First-principles data

monoclinic ordered In0.5Ga2.5N2 (Cm) by DFT (r2SCAN) → energy of formation -0.13 eV per atom
monoclinic SrSb2 (P21/m) by r2SCAN+rVV10 → density 5.75 g/cm³, energy above competing phases -9 meV/atom, cohesive energy 3.31 eV/atom, states at Fermi level 0.04 per eV per atom
tetragonal CuCo3O4 (I4/mmm) by r2SCAN+U → energy of formation -1.07 eV per atom
triclinic Cu4AuPO4 (P-1) by r2SCAN+rVV10 → volume 11.7 Å³ per atom
hexagonal SrMnO3 (P63/mmc) by r2SCAN+U → volume 11.3 Å³ per atom
rhombohedral ordered GaSe0.5S0.5 (R3m) by hybrid DFT (HSE06) → calculated band gap 2.17 eV
Ta4B3 (Cm) by DFT (r2SCAN) → density 14.61 g/cm³, energy above competing phases 61 meV/atom, cohesive energy 7.92 eV/atom, states at Fermi level 0.25 per eV per atom
Al3B2 (R-3m) by DFT (r2SCAN) → net moment 0.00 μB per atom
orthorhombic Sc2TiAl (Cmcm) by DFT (r2SCAN) → volume 20.0 Å³ per atom
orthorhombic VSb3S6 (Cmcm) by r2SCAN+rVV10 → largest atomic moment 1.64 μB, magnetisation 0.09 T, lead of parallel spins over the best other order 4 meV per magnetic atom
CrTa7Nb8S8 (P4mm) by r2SCAN+rVV10 → net moment 0.00 μB per atom
Mn2WAl (Fm-3m) by r2SCAN+rVV10 → net moment 1.28 μB per atom
trigonal Sc3AlCrN5 (P3m1) by DFT (r2SCAN) → energy of formation -1.77 eV per atom
Mn6WO12 (R-3) by hybrid DFT (HSE06) → calculated band gap 2.34 eV
rhombohedral Li2PO3F (R-3), (10-10) surface by DFT (r2SCAN) → surface energy 0.21 J/m²
monoclinic Mg3ZrO5 (C2/m), NM calculation by DFT (r2SCAN) → energy of formation -3.08 eV per atom
orthorhombic CrMo2O6 (Pnnm) by r2SCAN+U → largest atomic moment 2.43 μB, magnetisation 0.71 T, size of the spin polarisation at Fermi level 100 %, lead of parallel spins over the best other order 9 meV per magnetic atom
CrV3O8 (C2), transition: Curie by HSE06 fit to orders → mean-field Curie temperature by the fit to orders in HSE06 131 K, Curie-Weiss temperature by the fit to orders in HSE06 93 K, magnon bandwidth by the fit to orders in HSE06 80 meV, spin-wave stiffness by the fit to orders in HSE06 67 meV Å²
Y2BO3N (P3m1) by hybrid DFT (HSE06) → calculated least direct gap 4.59 eV
Bi3O4 (P-1) by r2SCAN+rVV10 → energy of formation -1.25 eV per atom
rutile MgF2, (110) surface by DFT (r2SCAN) → ionization potential 9.29 eV
La2Ti2O3Te2 (I4/mmm) by r2SCAN+U → shear modulus 47 GPa, Young's modulus 116 GPa
orthorhombic NiN2O2F4 (Pnnm) by spin-polarised G₀W₀@HSE06 → margin from the conduction edge up to the lowest empty d level by G0W0 from HSE06 4.39 eV
monoclinic FeInIrS5 (C2/m) by r2SCAN+rVV10 → volume 20.0 Å³ per atom
AgGa (Pnma), no spin by DFT (r2SCAN) → volume 17.4 Å³ per atom [experiment: AgGa (Pm-3m): volume = 15.94 Å³/atom (diffraction)]
monoclinic MgB2O4 (C2/c) by hybrid DFT (HSE06) → calculated band gap 8.75 eV
cubic spinel Zn2SiO4, (211) surface by DFT (r2SCAN) → surface energy 1.16 J/m²
triclinic Bi2CuCoO6 (P-1) by r2SCAN+U+rVV10 → volume 12.8 Å³ per atom
monoclinic GeTaS4 (C2/m) by r2SCAN+rVV10 → volume 23.0 Å³ per atom
monoclinic Li4Hg2O3 (C2/m) by DFT (r2SCAN) → net moment 0.00 μB per atom
triclinic MgWMo2Se6 (P-1) by r2SCAN+rVV10 → density 7.14 g/cm³, energy above competing phases 85 meV/atom, cohesive energy 4.60 eV/atom
monoclinic HfW2O6 (P21/c) by DFT (r2SCAN) → net moment 0.00 μB per atom